Ac5Te7 [No. 12]; r2SCAN+rVV10; shear modulus: 18 GPa; tensile modulus: 48 GPa
Nb2S [No. 12]; r²SCAN; average volume per atom: 17.7 Å3/atom
Rh2Cd2B [No. 63]; r²SCAN (remark: another defect is cheaper); lowest antisite pair formation energy: 1.42 eV
Mg3MnTe4 [Pmn21]; r2SCAN+rVV10; bulk modulus: 40 GPa
Sc6GaTe3S2 [C2/m], (10-1) surface; r2SCAN+rVV10; surface energy σ: 0.73 J/m²
ZnMoO4 [No. 12]; r2SCAN+U+rVV10; computed lowest direct bandgap: 3.86 eV [experimental value: ZnMoO4 (P2/c): band gap 3.17 eV (powder, diffuse reflectance)]
AgCuZnGeTe4 [No. 82]; an optimally tuned hybrid (PBE-based); short-range HFX fraction α_SR (tuned): 30.3 %; quadratic spread of the Wannier function used to tune the functional: 3.14 Å²
Gd2NCl2 [P-3m1]; r2SCAN+rVV10 (remark: the magnetic order is undecided); magnetic moment: 2.91 μ_B/atom
Ca3Zn3Te2O12 garnet; r2SCAN+rVV10; bulk modulus: 125 GPa
InSbSe [No. 6], scheme: MBD-FI, parts: layers; HSE06+TS (on r2SCAN+rVV10's structures); HSE06 exfoliation energy E_exf with TS dispersion correction: 17.1 meV/Å²
rhombohedral BiFeO3 [R3c]; HSE; computed lowest direct bandgap: 3.43 eV; computed E_g (with SOC): 3.35 eV
zircon-type ScAsO4 [I41/amd], neutral O vacancy, O-rich; r²SCAN; ΔE_f: 2.69 eV
HfSn6Te8 [No. 148]; r2SCAN+rVV10; average volume per atom: 35.2 Å3/atom
TiO2-II; r²SCAN; average volume per atom: 10.2 Å3/atom [experimental value: TiO2 (P42/mnm): volume 10.41 Å³/atom (diffraction)]
Ru3Ir7 [C2/m]; r²SCAN; bulk modulus: 368 GPa
CdInON [No. 29]; the study of doping limits (r2SCAN, against HSE06's band edges); n-type doping limit (E_CBM − E_F): -1.67 eV; p-type pinning level E_pin − E_VBM: 2.14 eV; min(n-type doping limit below CBM, p-type doping limit above VBM): -1.67 eV
Zr2CuGa3 [No. 8]; r²SCAN; average volume per atom: 16.8 Å3/atom
LiIn2I3 [No. 62]; r²SCAN; area fraction of the dominant facet family in the Wulff shape: 28 %; equilibrium morphology flatness: 1.22; elongation of the Wulff shape: 1.101; particle sphericity from the Wulff construction: 0.93; ΔE_f (5 nm particle): -0.761 eV atom⁻¹
TiCl [No. 225]; r²SCAN; formation energy from the elements: -0.62 eV atom⁻¹
V3GaC2 [P63/mmc]; GGA-PBEsol; average volume per atom: 10.6 Å3/atom
Rb2O2 [Immm], no spin; r2SCAN+U; formation energy from the elements: -1.20 eV atom⁻¹ [experimental value: Rb2O2 (Immm): formation enthalpy -472 kJ/mol (298 K)]
NbNi31 [No. 139]; r²SCAN; bulk modulus: 217 GPa
ordered Mg0.25Cd0.75S [No. 215]; HSE; average volume per atom: 24.7 Å3/atom
BaGe2O5 [No. 64], (0 0 1) slab; the study of adsorption in HSE06 (starting from r2SCAN's structures); HSE06 adsorption energy of OH: 2.75 eV
LiCu47Sn16 [No. 8]; r²SCAN; shear modulus: 46 GPa; tensile modulus: 122 GPa
Sc2Hf3N4 [No. 12]; r²SCAN; shear modulus: 136 GPa; tensile modulus: 336 GPa
La3Pt4Zn4 [Immm]; r²SCAN; formation energy from the elements: -0.96 eV atom⁻¹
CaZr4Te2Se6 [No. 12]; r²SCAN; formation energy from the elements: -1.56 eV atom⁻¹
thortveitite-type Cd2As2O7 [C2/m]; r2SCAN+rVV10; CB to CB+1 separation ΔE at the CBM k-point: 4.46 eV; smallest energy separation to the next band among states near the valence band maximum: 0.35 eV; hole effective mass in the lightest direction: 1.02 mₑ; hole effective mass in the heaviest direction: 8.96 mₑ; energy separation between the VBM and the opposite-spin valence band edge: 0.00 eV; energy separation to the next band at the valence band maximum: 0.53 eV
Ti4MoC4 [No. 87], dilute Nb dopant; r²SCAN; dissolution energy of niobium: -0.96 eV; Nb dissolution enthalpy under solute-saturated conditions: -0.01 eV; Nb impurity relaxation volume Ω_rel: 1.7 Å^3
Co2Ir [No. 63]; r2SCAN+rVV10; magnetic moment: 1.51 μ_B/atom
YPdCd2 [No. 63]; RPBE; N adsorption energy (RPBE): -0.96 eV